Computed values

thallium cadmium iodide (TlCdI3) in No. 63 by PET-MAD-S 1.6 (machine-learned potential) => compression modulus 20 GPa
HgCdSTe in P-4m2 by Stillinger-Weber (force field) => compression modulus 50 GPa
K2CuAsCl6 in Fm-3m by rev-vdW-DF2 => compression modulus 37 GPa
rock-salt SnS in No. 225 by r2SCAN => compression modulus 59 GPa [experiment: SnS (alpha): bulk modulus = 36.6 GPa]
B2 AgLi by r2SCAN => compression modulus 46 GPa
magnesium bismuth oxide (Mg4Bi2O9) in No. 165 by PET-MAD-S 1.6 (machine-learned potential) => compression modulus 141 GPa
ε-InSe in No. 187 by PBE+D3(BJ) => compression modulus 28 GPa [experiment: InSe (3-layer polytype, R3m): bulk modulus = 35 GPa (ultrasonic measurement)]
barium zirconium tin oxide (Ba3ZrSn2O9) in No. 164 by SevenNet-0+D3(BJ) (machine-learned potential) => compression modulus 148 GPa